First-principles data

Q: What does HSE06 give for half-Heusler MgPtSb (under biaxial strain of +1% in the (110) plane, other dimensions fixed)?
A: The calculated Eg is 0.00 eV.

Q: What does PBEsol+SOC give for Al5Ti (space group P6322)?
A: The calculated Eg is 0.00 eV.

Q: What does optB86b-vdW give for AlPd2Rh (space group P4/mmm)?
A: The calculated Eg is 0.00 eV.

Task: estimate the HSE06 result for stannite CdCu2GeSe4 (space group I-42m).
Answer: calculated Eg 0.95 eV
Experimentally, CdCu2GeSe4 (I-42m) has a band gap of 1.29 eV (stannite, 300 K, indirect).

Task: estimate the HSE06 result for F3HLa4Se2Te2 (space group Cm).
Answer: calculated Eg 1.75 eV

Task: estimate the HSE12 result for Bi2HfO6Sr (space group R3) (at 3 GPa).
Answer: calculated Eg 4.59 eV

Task: estimate the optB88-vdW result for ordered YIn0.5Ga0.5 (space group Amm2).
Answer: calculated Eg 0.00 eV

Q: What does HSE12s give for ErIrSi3 (space group I4mm)?
A: The calculated Eg is 0.00 eV.

Q: What does HSE06 give for AgAu2RbSe2 (space group C2/m) (with the lattice vectors of CsAgAu2Se2)?
A: The calculated Eg is 2.31 eV.

Q: What does OFR2 give for CORu2 (space group R3m) (remark: doubtful: the gap is so narrow that the bands may be crossed or inverted)?
A: The calculated Eg is 0.11 eV.

Q: What does HSE06 give for BiCa4ISSe (space group I-4m2)?
A: The calculated Eg is 1.84 eV.

Q: What does OFR2 give for HSbSi (space group R3m)?
A: The calculated Eg is 1.52 eV.

Q: What does HSE06 give for F2Sr2Te2Zn (space group P-4m2) ((100) in-plane biaxial strain of +1.2%)?
A: The calculated Eg is 2.50 eV.

Q: What does PBEsol+U give for GaInO4Zn (space group R3m) (at 8 GPa)?
A: The calculated Eg is 1.79 eV.
Measurements on GaInO4Zn (phase not stated) at ambient pressure find a band gap of 3.4 eV.

Q: What does HSE06 give for chalcopyrite As2MgSi?
A: The calculated Eg is 1.84 eV.
Experimentally, As2MgSi (I-42d) has a band gap of 1.83 eV.

Task: estimate the HSE06 result for TaWMo2N4 (space group P-3m1).
Answer: calculated Eg 0.00 eV

Task: estimate the DD-r2SCANH result for CsYS2 (space group P63/mmc).
Answer: calculated Eg 3.79 eV

Q: What does r2SCAN-L give for Nb5Ir (space group Cmmm)?
A: The calculated Eg is 0.00 eV.

Q: What does HSE06 give for As2HgMgP2Sn2 (space group C2)?
A: The calculated Eg is 0.90 eV.

Task: estimate the HISS result for TaZr3Mo3Al (space group R3).
Answer: calculated Eg 0.00 eV

Task: estimate the DD-RSH-CAM result for CaF6LaNa (space group P3) ((0001) in-plane biaxial strain of -3%).
Answer: calculated Eg 13.64 eV

Q: What does HSE06 give for Al4GaInP6 (space group P3m1) (under biaxial strain of -3% in the (0001) plane, other dimensions fixed)?
A: The calculated Eg is 1.42 eV.

Q: What does TASK give for MgZn3O4 (space group Cmmm) (-2.4% uniaxial strain along [100], other dimensions held)?
A: The calculated Eg is 3.03 eV.
Experimentally, Mg0.25Zn0.75O (alloy, wurtzite, P63mc) has a band gap of 3.8 eV (film, 300 K, optical absorption).

Task: estimate the LDA (VWN) result for PdSe4Sn (space group C2/m).
Answer: calculated Eg 0.00 eV